DFT results

When aluminum orthotantalate (No. 119) (-3% biaxial strain in the (001) plane) is calculated with PBE, the volume is 11.5 Å³ per atom. Measurements on unstrained AlTaO4 (C2/m) find a volume of 11.73 Å³/atom (diffraction).